DFT results

compound & symmetry & case & method & resistivity ρ at 300 K [μΩ cm] & experiment \\
\hline
IrCuZn4 & P4/mmm & - & PBEsol & 18.1 & - \\
Zr2PtPdAl2 & P-6m2 & - & PBEsol & 41.2 & - \\
LaAg4Ga2 & I4/mmm & - & PBEsol & 29.2 & - \\
BaSr3Pd & Pm-3m & - & r2SCAN & 31.8 & - \\
Ti6PdAs2 & P-62m & - & r2SCAN & 61.4 & - \\
Ti6PtAu & Pm-3 & lattice fixed to that of Ti6PtIn & PBEsol & 55.0 & - \\
Ti3Nb3Ir2 & Pmm2 & - & r2SCAN & 42.1 & - \\
BaScPt2Zn & I-4m2 & - & PBEsol & 29.5 & - \\
ZrV3B4 & Pmm2 & lattice fixed to that of ZrTa3B4 & PBEsol & 43.5 & - \\
HfScB4 & P6/mmm & - & PBEsol & 6.9 & - \\
TiW2NbC2 & Pm & - & r2SCAN & 22.5 & - \\
LaYCuGe & Amm2 & - & PBEsol & 99.6 & - \\
Nb2ZrC3 & Immm & - & PBEsol & 19.7 & - \\
VW2MoSi8 & P4/mmm & - & PBEsol & 23.7 & - \\
IrCu3 & P63/mmc & - & PBEsol & 17.0 & - \\
SrMgAl & P4/nmm & - & PBEsol & 23.7 & - \\
SrNiGaGe2 & I4mm & lattice fixed to that of SrNiSnGe2 & PBEsol & 23.1 & - \\
CoNiCuAl3 & P3m1 & - & PBEsol & 8.9 & - \\
Al & Fm-3m & shear strain of +1.12% between the [001] and [110] directions & PBEsol & 2.4 & unstrained Al (Fm-3m): resistivity = 2.82 μΩ cm (300 K) \\
NbWSbP & Imm2 & on the lattice of NbWAsP & r2SCAN & 19.1 & - \\
PtNiSi & P3m1 & uniaxial strain ∥ [1-100]: +1.2% & PBEsol & 11.5 & unstrained PtNiSi (P-62m): resistivity = 273 μΩ cm (polycrystal, 300 K, four-probe) \\
RuB & I41md & - & r2SCAN & 28.9 & - \\
HfAgGa2 & P4/mmm & lattice fixed to that of NbAgGa2 & r2SCAN & 12.5 & - \\
HfZrPd2Cu2Al2 & P-4m2 & - & PBEsol & 40.4 & - \\